First-principles data

rVV10 gives a neutral B vacancy (site 1 of 3) in Al2B5N7 [Cm] (42-atom cell) a theoretical largest eigenvalue gap in the neighborhood of the Fermi level of 1.372 eV and a theoretical highest occupied to lowest unoccupied eigenvalue gap of 0.514 eV.

HSE06+D3(BJ) gives a substitutional lanthanum impurity at the hafnium site (La_Hf) in 1T-hafnium diselenide (on 1 of 9 sublattice sites) a theoretical largest eigenvalue gap in the neighborhood of the Fermi level of 1.267 eV and a theoretical highest occupied to lowest unoccupied eigenvalue gap of 0.000 eV. In the lab, undoped HfSe2 (1T octahedral layered, P-3m1) shows a band gap of 1.13 eV.

evGW0@r2SCAN gives Cd substituting for Zn in BeZn3S4 [P-43m] (1 in 12) a theoretical largest eigenvalue gap in the neighborhood of the Fermi level of 4.120 eV and a theoretical highest occupied to lowest unoccupied eigenvalue gap of 4.120 eV.

DFT-HSE06 gives a substitutional barium impurity at the yttrium site (Ba_Y) in zircon-type yttrium orthovanadate (on 1 of 6 sublattice sites) a theoretical largest eigenvalue gap in the neighborhood of the Fermi level of 3.759 eV, a theoretical highest occupied to lowest unoccupied eigenvalue gap of 0.000 eV, a net spin magnetisation per cell of 1 μB and a maximum site-projected spin moment of 0.130 μB. As measured, undoped YVO4 (I41/amd) has a band gap of 3.5 eV (host of activated phosphor).

DFT-HSE06 gives a substitutional beryllium impurity at the magnesium site (Be_Mg) in NiAs-type magnesium telluride (with 25% beryllium) a theoretical largest eigenvalue gap in the neighborhood of the Fermi level of 1.708 eV and a theoretical highest occupied to lowest unoccupied eigenvalue gap of 1.708 eV. Measurements on undoped MgTe (phase not stated) find a band gap of 3.6 eV.

PBE0-1/3 gives InAl4BAs6 [P3m1, #156] (remark: doubtful) a theoretical largest eigenvalue gap in the neighborhood of the Fermi level of 1.447 eV.

HISS gives Si substituting for Sn in antiperovskite Sr3SnO [Pm-3m] (1 in 7) a theoretical largest eigenvalue gap in the neighborhood of the Fermi level of 0.344 eV and a theoretical highest occupied to lowest unoccupied eigenvalue gap of 0.344 eV.

DFT-HSE06 predicts that Mg2Hg3Zn2SbTe6 [P1, #1] (middle pair) (remark: doubtful: the cells may differ in a second way, such as a distortion that only some of them made, so their differences needn't come from the stated change) has a theoretical largest eigenvalue gap in the neighborhood of the Fermi level of 0.826 eV.